Computed values

At the optPBE-vdW level, C<sub>2</sub>H<sub>6</sub>Cd (P2<sub>1</sub>/c, #14) shows a V/N of 11.1 Å^3/atom. Experiment gives it a volume of 11.16 Å³/atom (150 K, diffraction). According to WC, L10 PtFe (remark: not the ground state) has a V/N of 13.5 Å^3/atom. In the lab, it shows a volume of 13.70 Å³/atom (diffraction). According to SevenNet-0 (machine-learned potential), Zr<sub>3</sub>Ga (Pm-3m, #221) has a V/N of 20.8 Å^3/atom. According to DFT-PBEsol, Ru<sub>4</sub>CuPt<sub>3</sub>Al<sub>8</sub> (I4/mmm, #139) has a V/N of 13.4 Å^3/atom. According to PET-MAD-S 1.6+D3(BJ) (machine-learned potential), AlSeCl<sub>7</sub> (P1, #1) has a V/N of 26.8 Å^3/atom. Measurements on AlSeCl7 (P1) find a volume of 28.02 Å³/atom (diffraction). According to DFT-HSE06, AlB2-type tantalum diboride has a V/N of 9.1 Å^3/atom. Measurements on it find a volume of 8.90 Å³/atom (diffraction). At the DFT-PBEsol level, gold monosulfide (P2<sub>1</sub>/c, #14) shows a V/N of 19.8 Å^3/atom. According to PET-OMat-S (machine-learned potential), Ta<sub>2</sub>NbVC<sub>3</sub> (Cm, #8) has a V/N of 12.1 Å^3/atom.